Calculated properties

ordered InP$_{0.4}$As$_{0.6}$ [Imm2] by LDA (remark: doubtful: it includes the strain energy of another functional's geometry) → formation enthalpy -0.19 eV per atom
Nb$_4$Ta$_2$C$_3$ [C2/m], C2/m order with 50% unlike pairs by PBEsol → formation enthalpy -0.59 eV per atom
Ga$_2$B$_2$N$_3$As [Pmm2] by optB88-vdW (remark: doubtful: it includes the strain energy of another functional's geometry) → formation enthalpy -0.14 eV per atom
ordered Mg$_{0.5}$Zn$_{0.5}$Te [P3m1] by PBE → formation enthalpy -0.65 eV per atom
Mo$_2$W$_2$Ta [I4/mmm] by PBE → formation enthalpy -0.08 eV per atom
Ge$_3$Si$_2$C [Cm] by r2SCAN (remark: doubtful: it includes the strain energy of another functional's geometry) → formation enthalpy 0.40 eV per atom
Si$_5$C$_3$Ge$_2$ [Imm2] by LDA (remark: doubtful: it includes the strain energy of another functional's geometry) → formation enthalpy 0.14 eV per atom
Fe$_3$TiO$_6$ [R3] by vdW-DF-cx (remark: doubtful: it includes the strain energy of another functional's geometry) → formation enthalpy -1.94 eV per atom
PbAsSe, two-dimensional structure by revPBE (remark: doubtful: it includes the strain energy of another functional's geometry) → formation enthalpy -0.03 eV per atom
GeGaSb$_3$Te$_7$ [P3m1] by PET-OMAD-S (machine-learned potential) (remark: doubtful: it includes the strain energy of another functional's geometry) → formation enthalpy -0.13 eV per atom
Ni$_4$MgS$_6$ [R$\bar{3}$] by PBE (remark: doubtful: it includes the strain energy of another functional's geometry) → formation enthalpy -0.40 eV per atom
delta′-dititanium nitride by PBEsol → formation enthalpy -1.47 eV per atom [measured: Ti2N (P42/mnm): formation enthalpy -397.4 kJ/mol (handbook value quoted as experimental)]
CoAg2 [Fm-3m] by PBEsol → formation enthalpy 0.78 eV per atom
Al$_3$ScC$_3$ [P6$_3$/mmc] by PBEsol (remark: doubtful: it includes the strain energy of another functional's geometry) → formation enthalpy -0.37 eV per atom
Al$_2$PtTa [I4/mmm] by PBEsol → formation enthalpy -0.31 eV per atom
PbFe$_4$Si$_3$ [R3] by PBEsol → formation enthalpy -0.13 eV per atom